Calculated properties

CsBaLa3Sb2Se3 in R3m by HSE06 -> cell volume per atom 36.3 Å³ per atom
beta-zinc(II) oxalate by HSE06 -> computed electronic band gap 5.19 eV
KBaPtF7 in P1 by r²SCAN -> crystal density 5.00 g/cm^3, energy relative to competing phases 81 meV/atom, cohesive energy per atom 4.16 eV/atom
Pb2HfTiO6 in R3m by DD-r2SCANH with spin-orbit coupling -> computed electronic band gap 4.11 eV
Fe2CoPd in Fm-3m, #225 by r²SCAN -> crystal density 8.97 g/cm^3, cohesive energy per atom 4.55 eV/atom, density of states at the Fermi level 1.277 per eV per atom
Tl2BiTe in I4/mcm by r²SCAN -> total magnetic moment per atom 0.00 μB per atom
BiTeCl (bismuth telluride chloride) in P4/nmm, #129 by HSE06 -> computed lowest direct bandgap 1.21 eV [lab value: BiTeCl (P63mc): band gap = 0.77 eV (an absorption edge that doping may raise slightly, at 5 K, by infrared transmission, on thin flakes)]
La2PtCuSb4 in I-42m, no spin by r²SCAN -> shear modulus 33 GPa, elastic modulus (E) 86 GPa